{"compound": "CoPd3Si4", "space_group": "Pm", "method": "LDA", "mean density of states in a window of roughly ±0.4 eV centred on EF [states/eV per atom]": 0.285}
{"compound": "paramontroseite VO2", "space_group": "Pnma, orthorhombic", "system": "vanadium-site Pb, 1 in 8", "method": "HISS", "remark": "doubtful: the cell isn't fully relaxed", "mean density of states in a window of roughly ±0.4 eV centred on EF [states/eV per atom]": 0.002, "net spin magnetisation per cell [Bohr magnetons]": 5, "largest local magnetic moment (spin contribution) [Bohr magnetons]": 0.844}
{"compound": "monoclinic Rh7Sc3P4", "space_group": "C2/m, monoclinic", "system": "neutral Rh-site vacancy (site 2 of 4), 28-atom cell", "method": "GAM", "remark": "doubtful: the average over energy may be far from the value at the Fermi level itself, and can even change the other way", "mean density of states in a window of roughly ±0.4 eV centred on EF [states/eV per atom]": 0.583}
{"compound": "hexagonal Al3IrMg2", "space_group": "P63/mmc, hexagonal", "method": "HSE06", "mean density of states in a window of roughly ±0.4 eV centred on EF [states/eV per atom]": 0.329}
{"compound": "pašavaite (Pb2Pd3Te2)", "system": "neutral B in an interstitial position, 28-atom cell", "method": "r2SCAN+rVV10", "mean density of states in a window of roughly ±0.4 eV centred on EF [states/eV per atom]": 0.321}
{"compound": "Y2TaPd9", "space_group": "P4/mmm", "system": "neutral B interstitial, 24-atom cell", "method": "OFR2", "mean density of states in a window of roughly ±0.4 eV centred on EF [states/eV per atom]": 0.555}
{"compound": "monoclinic PdTeI2", "space_group": "P21/m, monoclinic", "method": "r2SCAN+D3(BJ)", "mean density of states in a window of roughly ±0.4 eV centred on EF [states/eV per atom]": 0.181}
{"compound": "tetragonal CuYSi", "space_group": "P4/nmm, tetragonal", "system": "Si-site Pb, 1 in 8", "method": "vdW-DF-cx", "mean density of states in a window of roughly ±0.4 eV centred on EF [states/eV per atom]": 0.386}
{"compound": "trigonal IrLa6Te2", "space_group": "P31m, trigonal", "system": "Te-site Se, 1 in 6", "method": "HSE06", "mean density of states in a window of roughly ±0.4 eV centred on EF [states/eV per atom]": 0.789}
{"compound": "tetragonal Mn3N2", "space_group": "P4/mmm, tetragonal", "method": "r2SCAN", "mean density of states in a window of roughly ±0.4 eV centred on EF [states/eV per atom]": 0.318, "largest local magnetic moment (spin contribution) [Bohr magnetons]": 3.517, "expt.": "Mn3N2 (I4/mmm): ordered moment 3.4 μB (for Mn, 11 K, neutron powder diffraction)"}
{"compound": "tetragonal CuRhZrSi2", "space_group": "I-4m2, tetragonal", "system": "neutral Zr antisite on the Cu site, 25-atom cell", "method": "HISS", "mean density of states in a window of roughly ±0.4 eV centred on EF [states/eV per atom]": 0.226}
{"compound": "tetragonal AuBe12", "space_group": "I4/mmm, tetragonal", "system": "Au-site In, 1 in 4", "method": "HSE06", "mean density of states in a window of roughly ±0.4 eV centred on EF [states/eV per atom]": 0.206}
{"compound": "rhombohedral GeSi7", "space_group": "R-3m, rhombohedral", "method": "GFN1-xTB (tight binding)", "mean density of states in a window of roughly ±0.4 eV centred on EF [states/eV per atom]": 0.728}
{"compound": "trigonal BiOsBaO6", "space_group": "P312, trigonal", "method": "HSE06", "mean density of states in a window of roughly ±0.4 eV centred on EF [states/eV per atom]": 0.192, "spin polarisation of the electronic states near the Fermi level [%]": 98.44, "largest local magnetic moment (spin contribution) [Bohr magnetons]": 0.709}
{"compound": "Pd5Cu5B2", "space_group": "F-43m", "system": "Ga substituting for B, 1 in 4", "method": "PBEsol", "mean density of states in a window of roughly ±0.4 eV centred on EF [states/eV per atom]": 0.318}
{"compound": "rhombohedral Hf8CN4", "space_group": "R-3m, rhombohedral", "method": "PBEsol", "mean density of states in a window of roughly ±0.4 eV centred on EF [states/eV per atom]": 0.426}
{"compound": "trigonal PtTaSe2Te2", "space_group": "P-3m1, trigonal", "method": "optB88-vdW", "mean density of states in a window of roughly ±0.4 eV centred on EF [states/eV per atom]": 0.401}
{"compound": "monoclinic Pt7SrBa2B2", "space_group": "C2/m, monoclinic", "system": "neutral B-site vacancy, 36-atom cell", "method": "PBEsol", "mean density of states in a window of roughly ±0.4 eV centred on EF [states/eV per atom]": 0.315}
{"compound": "orthorhombic RhIr2Fe", "space_group": "Pmm2, orthorhombic", "method": "PBEsol", "remark": "not the ground state", "mean density of states in a window of roughly ±0.4 eV centred on EF [states/eV per atom]": 1.134, "spin polarisation of the electronic states near the Fermi level [%]": -5.04, "largest local magnetic moment (spin contribution) [Bohr magnetons]": 2.396}
{"compound": "monoclinic GaNi4Zr2Sb", "space_group": "C2/m, monoclinic", "method": "HISS", "mean density of states in a window of roughly ±0.4 eV centred on EF [states/eV per atom]": 0.362}
{"compound": "trigonal WTaSe2Te2", "space_group": "P3m1, trigonal", "method": "SCAN+rVV10", "mean density of states in a window of roughly ±0.4 eV centred on EF [states/eV per atom]": 0.406}
{"compound": "monoclinic GeSi4C2", "space_group": "Cm, monoclinic", "method": "r2SCAN+SOC", "mean density of states in a window of roughly ±0.4 eV centred on EF [states/eV per atom]": 0.164}
{"compound": "hexagonal Pt2Si3", "space_group": "P63/mmc, hexagonal", "system": "Pt-site Ni, 1 in 16", "method": "PBEsol", "mean density of states in a window of roughly ±0.4 eV centred on EF [states/eV per atom]": 0.291}
{"compound": "hexagonal Ni5Ge3", "space_group": "P63/mcm, hexagonal", "method": "HSE06", "mean density of states in a window of roughly ±0.4 eV centred on EF [states/eV per atom]": 0.264}